DFT results

1. CdZn3Se2Te2 [R3m]: DFT (LDA) hole mass (harmonic mean over directions) 0.164 m_e
2. Ta2Ga2O2BrCl7 [P1]: LC-ωPBE computed smallest direct gap 7.459 eV
3. magnesia (MgO) [R3m]: DFT-PBEsol mean electron mass 0.33 electron masses
4. BaCaBiBr [R-3m]: SevenNet-0 (machine-learned potential) energy of formation -1.44 eV per atom
5. Ta2Nb2CN3 [Cm]: DFT-r2SCAN volume 10.8 Å³ per atom
6. Li2HgGeS2Se2 [Fmm2], -1% biaxial strain in the (001) plane: WC mean electron mass 0.17 electron masses
7. NbV4Au5 [P4/mmm]: PET-OMat-S (machine-learned potential) (remark: without LO-TO splitting) top optical phonon 210 cm⁻¹
8. CsK2RhO2 [I4/mmm], +2% biaxial strain in the (001) plane: DFT-PBEsol computed band gap 0.85 eV
9. LiInGa4Se8 [P-42m]: DFT-r2SCAN hole mass (harmonic mean over directions) 1.117 m_e
10. CaIn2I4 [C2/m]: DFT-PBEsol lowest optical phonon at the zone centre (negative if imaginary) 27.52 cm⁻¹
11. iron monostannide (FeSn) [P6/mmm], on the lattice of FeGe: TM density of states within about 0.2 eV of the Fermi level 0.710 states/eV per atom, spin polarisation near the Fermi level -57.69 %, largest spin moment on one atom 1.326 μB [measured: unstrained FeSn (B35, P6/mmm): ordered moment = 1.5 μB (for Fe, 77 K)]
12. HfV2N3 [P21/m]: HSEsol density of states within about 0.4 eV of the Fermi level 0.124 states/eV per atom
13. Co2NiIn [P4/mmm]: MACE-MPA-0 (machine-learned potential) (remark: doubtful: it relaxed to a cell whose proportions differ from the given one's by over 8%) shear modulus (Hill average) 61.49 GPa, Young's modulus (Hill average) 163.0 GPa, elastic constant C11 199.1 GPa, elastic constant C12 150.3 GPa, elastic constant C13 125.9 GPa, elastic constant C33 198.6 GPa
14. NiCo2CuSn2 [Immm]: DFT-PBEsol density 9.411 g/cm³, mean distance to the nearest neighbour 2.485 Å, lattice constant a 3.606 Å, lattice constant b 3.777 Å, lattice constant c 12.37 Å, mean distance from the Co site to its 9 nearest neighbours 2.551 Å
15. CsHgInCl6 [P312]: DFT-HSE06 lattice constant a 6.834 Å, lattice constant c 7.769 Å, density 3.493 g/cm³, mean distance to the nearest neighbour 2.661 Å
16. CClN [I4mm], at 3 GPa: vdW-DF3-opt2 volume 18.2 Å³ per atom [measured: CClN (Pmmn) at ambient pressure: volume = 21.63 Å³/atom (diffraction)]